r²SCAN+D3(BJ) gives HgI (Fm-3m, no. 225) a mean atomic volume of 33.2 Å^3/atom. When HgI (I4/mmm) is measured, the volume is 34.92 Å³/atom (150 K, diffraction).